Calculated properties

## Cs2CuAsBr6 (space group P4/mmm)
WC results
volume: 30.0 Å³/atom

## YNi5Sn (space group Pnma)
PBE results
volume: 14.3 Å³/atom

## Sc2InP3 (space group P-6m2), 5 GPa
PBEsol results
volume: 18.4 Å³/atom

## CdZn3O4 (space group Amm2)
SevenNet-l3i5+D3(BJ) (machine-learned potential) results
volume: 13.2 Å³/atom

## Na2Li2Se3O (space group P3m1)
MACE-MPA-0+D3(BJ) (machine-learned potential) results
volume: 19.0 Å³/atom

## Cs4CdNi3F12 (space group R-3m)
PBE results
volume: 17.7 Å³/atom
experiment: volume = 16.70 Å³/atom (diffraction)

## CdHg4S5 (space group I-4m2)
PBE results
volume: 26.8 Å³/atom

## Na3SbAs2Cl2 (space group Fmm2), 3 GPa
LDA results
volume: 20.8 Å³/atom

## In2TeO (space group R-3m)
r²SCAN results
volume: 21.3 Å³/atom

## RuNiSi4 (space group R-3m)
SevenNet-0 (machine-learned potential) results
volume: 14.3 Å³/atom

## NiCu2Zn (space group P4/mmm), at 3 GPa
PET-OMAD-S (machine-learned potential) results
volume: 11.2 Å³/atom
experiment: NiCu2Zn (P4/mmm) at ambient pressure: volume = 12.01 Å³/atom (diffraction)

## K6Si2O7 (space group P21/c), 4 GPa
r²SCAN results
volume: 15.8 Å³/atom
experiment: K6Si2O7 (P21/c) at ambient pressure: volume = 17.05 Å³/atom (diffraction)